First-principles data

[DFT-PBEsol] ordered Mg₀.₄Zn₀.₆S₀.₄Te₀.₆ (R3m) (remark: without LO-TO splitting): highest optical phonon frequency at Γ = 327 cm⁻¹
[DFT-PBEsol] KCaAs (P4/nmm): static relative permittivity = 15.2
[DFT-PBEsol] AgCu₂SbTe₄ (I4̄2m), -0.75% (110) biaxial strain (remark: without LO-TO splitting): highest optical phonon frequency at Γ = 189 cm⁻¹
[rev-vdW-DF2] Zr-Ru-Al compound Zr₅RuAl₄ (P4/mmm): density of states N(E) averaged over approximately EF ± 0.2 eV = 0.733 states/eV per atom
[DFT-HSE06] Si₃Te₄ (R3̄m) (remark: doubtful: it includes the strain energy of another functional's geometry): formation enthalpy = 0.11 eV per atom
[MVS] ordered CdCu₂S₁.₅Se₁.₅ (P3m1): density of states N(E) averaged over approximately EF ± 0.4 eV = 0.718 states/eV per atom
[vdW-DF3-opt2] BaAuZn₂Si (barium gold zinc silicide) (I4mm): formation enthalpy = -0.44 eV per atom
[r2SCAN+rVV10] MgMoO4 (Cmcm): effective mass of electrons = 3.13 m_0
[DFT-r2SCAN] NaLi2KI4 (I-42m): density = 2.897 g/cm^3, average nearest-neighbor distance = 2.927 Å, length of lattice vector a = 6.871 Å, lattice parameter c = 14.17 Å, mean K-site bond distance (CN = 4) = 3.370 Å
[r2SCAN-L] Nb-Ni-Ga compound NbNi₄Ga (C2/m), -2% (010) biaxial strain: density of states N(E) averaged over approximately EF ± 0.2 eV = 0.597 states/eV per atom
[DFT-r2SCAN] Ti₃NiN (titanium nickel nitride) (Cmcm): density = 5.669 g/cm^3, average nearest-neighbor distance = 2.168 Å, length of lattice vector a = 3.023 Å, b = 10.34 Å, lattice parameter c = 8.104 Å, mean Ti-site bond distance (CN = 2) = 2.089 Å
[optB88-vdW] AlSiS (R-3m), at 1 GPa: calculated minimum direct band gap = 1.475 eV
[DFT-PBEsol] SnO₂ (tin(IV) oxide) (Pnma), at the lattice parameters of PbO₂ (remark: without LO-TO splitting): highest optical phonon frequency at Γ = 578 cm⁻¹; vs measured: unstrained SnO2 (P42/mnm): highest zone-centre phonon = 781 cm⁻¹ (Raman)
[DFT-PBEsol] Pd-Al compound Pd₈Al (I4/mmm) (remark: without LO-TO splitting): highest optical phonon frequency at Γ = 236 cm⁻¹
[WC] tulameenite (FePt₂Cu): total magnetic moment per atom = 0.90 μB/atom
[DFT-r2SCAN] ordered Ba₀.₈Sr₀.₂Te (I4/mmm): softest optical mode frequency at q = 0 (negative if unstable) = 26.85 cm⁻¹
[PET-OMAD-S (machine-learned potential)] Nb₄GeC₂Sb (P6̄m2): compression modulus = 176 GPa
[HISS] Ag-Al compound Ag₂Al (P2₁/m): calculated band gap = 0.00 eV
[DFT-PBEsol] SrPbTi2O6 (Pmm2) (remark: doubtful: two programs disagree under PBEsol): static relative permittivity = 147.2; vs measured: SrPbTi2O6 (alloy, P4mm): static permittivity = 813 (298 K, dielectric measurement at 100 Hz)
[r2SCAN+rVV10] LaFe2Si (C2/m): total magnetic moment per atom = 0.86 μB/atom
[DFT-r2SCAN] ordered SrGe₂Sb₁.₅As₀.₅ (Cm): formation enthalpy = -0.35 eV per atom
[DFT-PBEsol] BaHfS₃ (barium hafnium sulfide) (Cmmm) (remark: without LO-TO splitting): highest optical phonon frequency at Γ = 392 cm⁻¹
[GFN1-xTB (tight binding)] NaAg₄Br₅ (sodium silver bromide) (I4/mmm), -0.8% (001) biaxial strain (remark: without LO-TO splitting): highest optical phonon frequency at Γ = 164 cm⁻¹
[DFT-PBEsol] RbBiCl3F (Cm) (remark: doubtful): mean atomic volume = 29.5 Å³ per atom